Simulation summary

1. CrNiPd4 (space group C2/m): r2SCAN V/N 14.2 Å^3/atom
2. Y2IrGa8 (space group P4/mmm): r2SCAN V/N 18.5 Å^3/atom
3. K3LaSi2O7 (space group P63/mmc): r2SCAN V/N 17.1 Å^3/atom
4. K4NdAc3S8 (space group R-3m): r²SCAN+rVV10 V/N 29.9 Å^3/atom
5. CaEu3N2H2 (space group Cm): r2SCAN V/N 17.0 Å^3/atom
6. C18H18N8NiO2 (space group P-1): r²SCAN+rVV10 V/N 9.6 Å^3/atom; vs lab value: volume 10.50 Å³/atom (298 K, diffraction)
7. WPt8 (space group I4/mmm): r2SCAN V/N 15.3 Å^3/atom
8. Tl3Sm2DyS6 (space group C2/m): r²SCAN+rVV10 V/N 26.4 Å^3/atom